SrRbCO3F (11-20) (P-6m2, #187), 5.3 Å thick | r2SCAN+D3(BJ) | computed bandgap 4.2 eV
ScBiSb2Se2Te4, two-dimensional (2D) nanosheet | HSE06 (remark: doubtful) | electron affinity 4.5 eV
GaS, two-dimensional (2D) nanosheet | PW91 | electron affinity 3.5 eV
rock-salt TiN (Fm-3m), neutral N vacancy, 32-atom cell | PBEsol | avg. 1NN radial relaxation around the defect (+ outward, − inward) 0.090 angstrom | largest displacement magnitude among host-lattice atoms 0.090 angstrom
hexagonal TaSi2 (0001), 10.9 Å thick | PBEsol | work function Φ 4.2 eV [expt.: TaSi2 (P6222): work function 4.71 eV (298 K)]
SnHf2S6 (C2/m, #12), two-dimensional (2D) nanosheet, 2-layer | rSCAN | computed minimum vertical band gap 1.854 eV
2H-MoTe2, two-dimensional (2D) nanosheet, 1 layer thick | rev-vdW-DF2 | electron affinity 4.0 eV [expt.: MoTe2 (P63/mmc): electron affinity 4.14 eV (film, 5.6 nm, UPS valence edge combined with the Tauc gap)]
delafossite RhCuO2 (11-20), 9.2 Å thick | PBE+rVV10L (remark: doubtful: it includes the strain energy of another functional's geometry) | E_surf 1.5 J/m²
ordered CdTe0.75Se0.25 (P-43m, #215) | WC (remark: doubtful: it includes the strain energy of another functional's geometry) | mixing enthalpy with respect to F-43m CdTe and F-43m CdSe 10.01 meV atom⁻¹
Re3S4Cl (P-1, #2) | PET-MAD-S 1.6+D3(BJ) (machine-learned potential) | K0 33 GPa
ZrVN2 (P-3m1), under -4.5% of biaxial strain in the (0001) plane (on the ordered crystal's own axes) | LDA | average DOS within approximately ±0.4 eV of the Fermi level 0.532 states/eV per atom
CuSe2 (010) (Pnnm, #58), 9.2 Å thick | PBEsol | mean NN distance 2.414 angstrom | film thickness t from the outermost nuclear positions 7.687 angstrom | smallest interatomic separation 2.392 angstrom